K2CuVSe4 (Fddd): calculated and measured properties

### Volume
| source | value | notes |
|---|---|---|
| PET-OMat-S (machine-learned potential) | 28.49 Å³/atom | calculated |
| DFT (PBE) | 28.69 Å³/atom | calculated |
| DFT (PBEsol) | 26.41 Å³/atom | calculated |
| r²SCAN+rVV10 | 26.7 Å³/atom | calculated |
| DFT (r2SCAN) | 27.71 Å³/atom | calculated |
| measured | 27.39 Å³/atom | 293 K, diffraction |